Within revPBE, kotoite-type Mg3(BO3)2 (remark: of the electrons alone, at long wavelengths) is found to have a refr. index of 1.69 and a refractive index anisotropy (Δn) of 0.0258. When it is measured, the refractive index is 1.652 (at 589 nm, least principal value, optical mineralogy).
Within hybrid DFT (HSE06), perovskite RbMnF3 (Pm-3m) (on the r2SCAN+U structure) (remark: on the structure from r²SCAN+U, of the electrons alone, at long wavelengths) is found to have a refr. index of 1.50 and a refractive index anisotropy (Δn) of 0.000. Experiment gives RbMnF3 (Pm-3m) a refractive index of 1.459.
Within HSE06+D3, monoclinic Al2Mo3O12 (remark: D3 may have made this false; of the electrons alone, at long wavelengths) is found to have a refr. index of 1.74 and a refractive index anisotropy (Δn) of 0.0206.
Within DFT (r2SCAN), Ba2ZnSi2O7 (C2/c) (on the r2SCAN+rVV10 structure) (remark: of the electrons alone, at long wavelengths) is found to have a refr. index of 1.74 and a refractive index anisotropy (Δn) of 0.0238.
Within r²SCAN+D3, wulfenite (PbMoO4) (remark: D3 may have made this false; of the electrons alone, at long wavelengths) is found to have a refr. index of 2.23 and a refractive index anisotropy (Δn) of 0.0925. Experimentally, it has a refractive index of 2.36 (at 632.8 nm) and a size of the birefringence of 0.12 (wulfenite, single crystal, at 589 nm).
rutile (TiO2) was studied in RPBE (remark: of the electrons alone, at long wavelengths), where its refr. index equals 2.79 and its refractive index anisotropy (Δn) equals 0.304. When TiO2 (P42/mnm) is measured, the refractive index is 2.903 (rutile, at 589 nm, higher of two principal indices) and the size of the birefringence is 0.287 (rutile, mean value).
alpha-SnSe (Pnma) was studied in BLYP (remark: it relaxed far from the starting structure; of the electrons alone, at long wavelengths), where its refr. index equals 2.92 and its refractive index anisotropy (Δn) equals 0.735. When it is measured, the refractive index is 3.595 (extrapolated to infinite wavelength).
Within r²SCAN+D3, B20 FeSi (remark: of the electrons alone, at long wavelengths) is found to have a refr. index of 5.64 and a refractive index anisotropy (Δn) of 0.000.